Formula & Space group & System & measured & Functional & Remark & Result \\
\hline
SnGe3Si2N8 & Pm & neutral N vacancy (site 3 of 8), 42-atom cell & - & DFT-PBEsol & doubtful: the moment doesn't fit the electron count, so bands are partly filled on this k-mesh & calculated largest eigenvalue gap in the neighborhood of the Fermi level 1.053 eV; calculated energy separation between the highest filled and lowest empty states 0.000 eV \\
In2Al2P3Bi & Pm, No. 6 & substitutional Ge impurity at the Bi site, 1 in every 4 substituted & - & HSE03 & doubtful & calculated largest eigenvalue gap in the neighborhood of the Fermi level 0.378 eV; M_tot per cell 0.000 μ_B; maximum spin magnetic moment on a single atom 0.000 μ_B \\
In2GaAl5N8 & P3m1 & - & - & DFT-PBE & - & calculated largest eigenvalue gap in the neighborhood of the Fermi level 0.916 eV; calculated energy separation between the highest filled and lowest empty states 0.916 eV \\
ordered Ge0.5Si0.5C & P-4m2, No. 115 & neutral antisite Si on the C sublattice, 32-atom supercell & - & DFT-HSE06 & - & calculated largest eigenvalue gap in the neighborhood of the Fermi level 1.619 eV; calculated energy separation between the highest filled and lowest empty states 1.619 eV \\
ordered Sn0.5Ge0.5S & Pmn21, No. 31 & - & - & DFT-r2SCAN & - & calculated largest eigenvalue gap in the neighborhood of the Fermi level 0.951 eV; calculated energy separation between the highest filled and lowest empty states 0.951 eV \\
In2YAlN4 & Pm, No. 6 & substitutional Cd impurity at the Y site, 1 in every 4 substituted & - & DFT-PBEsol & - & calculated largest eigenvalue gap in the neighborhood of the Fermi level 0.765 eV; calculated energy separation between the highest filled and lowest empty states 0.000 eV \\
stishovite (silica) & - & neutral H interstitial defect, 24-atom supercell & undoped SiO2 (P42/mnm): optical gap 8.75 eV (single crystal, 290 K, optical absorption threshold) & DFT-PBEsol & - & calculated largest eigenvalue gap in the neighborhood of the Fermi level 5.380 eV; calculated energy separation between the highest filled and lowest empty states 0.000 eV \\
cadmium telluride & P3m1, No. 156 & - & CdTe (F-43m): band gap 1.56 eV (bulk) & PBE0 & - & calculated largest eigenvalue gap in the neighborhood of the Fermi level 2.399 eV; calculated energy separation between the highest filled and lowest empty states 2.399 eV \\
ordered WS1.5Te0.5 & P3m1, No. 156 & - & - & HSE06@PBE & - & calculated largest eigenvalue gap in the neighborhood of the Fermi level 0.984 eV; calculated energy separation between the highest filled and lowest empty states 0.984 eV \\
tetragonal zircon BVO & - & - & - & PBE+U & - & calculated largest eigenvalue gap in the neighborhood of the Fermi level 2.919 eV; calculated energy separation between the highest filled and lowest empty states 2.919 eV \\
Mg3SeTe2 & P63mc & In substituting for Mg (next to 1 Se and 3 Te), 1 in 18 & - & DFT-HSE06 & - & calculated largest eigenvalue gap in the neighborhood of the Fermi level 1.826 eV; calculated energy separation between the highest filled and lowest empty states 0.315 eV; M_tot per cell 0.986 μ_B; maximum spin magnetic moment on a single atom 0.253 μ_B \\
ordered Ge0.25Si0.75O2 & C2, No. 5 & neutral Si vacancy (site 1 of 2), 24-atom supercell & - & PBE0@PBE & doubtful & calculated largest eigenvalue gap in the neighborhood of the Fermi level 3.186 eV \\
ordered W0.75Mo0.25O3 & P4, No. 75 & substitutional N impurity at the O site (site 6 of 6), 1 in every 24 substituted & - & DFT-PBEsol & - & calculated largest eigenvalue gap in the neighborhood of the Fermi level 0.214 eV; calculated energy separation between the highest filled and lowest empty states 0.000 eV \\
SnGe2Si3N8 & Pm & - & - & mBJ & - & calculated largest eigenvalue gap in the neighborhood of the Fermi level 3.494 eV; calculated energy separation between the highest filled and lowest empty states 3.494 eV \\
B3 zinc oxide & - & substitutional N impurity at the O site, 12.5% N doping & undoped ZnO (zinc blende, F-43m): band gap 3.27 eV & DFT (LDA) & - & calculated largest eigenvalue gap in the neighborhood of the Fermi level 0.595 eV; calculated energy separation between the highest filled and lowest empty states 0.000 eV \\
BaNCSCl & P21/m, No. 11 & neutral S vacancy, 30-atom supercell & - & PW91 & - & calculated largest eigenvalue gap in the neighborhood of the Fermi level 4.175 eV; calculated energy separation between the highest filled and lowest empty states 4.175 eV \\